K5Na3O4 (P-43m, cubic) by DFT (PBE) → cell volume per atom 19.8 Å^3/atom
HfZrN2 (P-6m2, hexagonal) by DFT (PBEsol) → cell volume per atom 11.6 Å^3/atom
α′-Ag3In (Pm-3m), -0.5% biaxial strain in the (001) plane by PBEsol+D3(BJ) (remark: doubtful: the k-mesh, or the interpolation on it, may be too coarse) → cell volume per atom 16.9 Å^3/atom; vs experiment: unstrained Ag3In (Pm-3m): volume 17.79 Å³/atom (diffraction)
fcc Ca (Fm-3m) by DFT (PBEsol) → cell volume per atom 40.6 Å^3/atom; vs experiment: volume 43.93 Å³/atom (298 K, diffraction)
rock-salt LaSe (Fm-3m, cubic), +1.5% equibiaxial strain in (001) by PET-OMat-S (machine-learned potential) → cell volume per atom 29.2 Å^3/atom; vs experiment: unstrained LaSe (Fm-3m): volume 27.82 Å³/atom (diffraction)
Os (P63/mmc, hexagonal) by r2SCAN meta-GGA → cell volume per atom 14.0 Å^3/atom; vs experiment: volume 13.99 Å³/atom (diffraction)
diamond cubic Si, pressurized to 4 GPa by spline MEAM (force field) → cell volume per atom 19.1 Å^3/atom; vs experiment: Si (Fd-3m) at ambient pressure: volume 20.02 Å³/atom (298 K, diffraction)
CaCuO2 (P4/mmm) by PBE+D3(BJ) → cell volume per atom 11.6 Å^3/atom
SrNa (Pm-3m, cubic) by DFT (PBEsol) → cell volume per atom 44.2 Å^3/atom
TaMo (Pm-3m) by DFT (PBE) → cell volume per atom 16.9 Å^3/atom
β-cristobalite SiO2 (I-42d, tetragonal) by rigid-ion Morse (force field) (remark: doubtful) → cell volume per atom 17.0 Å^3/atom; vs experiment: SiO2 (P3221): volume 12.56 Å³/atom (diffraction)
Zr2Ag (I4/mmm, tetragonal) by DFT (PBE) → cell volume per atom 21.5 Å^3/atom; vs experiment: volume 21.08 Å³/atom (diffraction)
ZnSe (Cmc21, orthorhombic) by PET-OMAD-S (machine-learned potential) → cell volume per atom 22.4 Å^3/atom; vs experiment: ZnSe (F-43m): volume 22.55 Å³/atom (diffraction)
wurtzite BeO (P63mc), -0.5% biaxial strain in the (0001) plane by r2SCAN meta-GGA → cell volume per atom 6.8 Å^3/atom; vs experiment: unstrained BeO (P63mc): volume 6.90 Å³/atom (diffraction)
defect chalcopyrite HgGa2S4 (I-4, tetragonal) by PET-OMAD-S (machine-learned potential) → cell volume per atom 22.2 Å^3/atom; vs experiment: volume 22.21 Å³/atom (diffraction)
Nb2CSn MAX phase by PW91 → cell volume per atom 16.2 Å^3/atom
Tl2SiF6 (Fm-3m, cubic) by DFT (PBE) → cell volume per atom 18.1 Å^3/atom
B2PSb (P-4m2), at 2 GPa by DFT (PBEsol) → cell volume per atom 14.3 Å^3/atom
RbTlO2 (R-3m) by PET-OMAD-S (machine-learned potential) → cell volume per atom 16.6 Å^3/atom
C15 CaNi2 (Fd-3m, cubic) by DFT-LDA → cell volume per atom 14.0 Å^3/atom
CdZnO2 (P-4m2, tetragonal) by PET-OMAD-S (machine-learned potential) → cell volume per atom 13.8 Å^3/atom
wurtzite BP, pressurized to 4 GPa by GFN1-xTB (tight binding) → cell volume per atom 11.7 Å^3/atom; vs experiment: BP (F-43m) at ambient pressure: volume 11.68 Å³/atom (diffraction)
B1 MgS, +1% [001] uniaxial strain by DFT (PBEsol) → cell volume per atom 17.5 Å^3/atom; vs experiment: unstrained MgS (Fm-3m): volume 17.61 Å³/atom (diffraction)
Cs3RbBr4 (Pm-3m, cubic) by DFT-LDA → cell volume per atom 41.7 Å^3/atom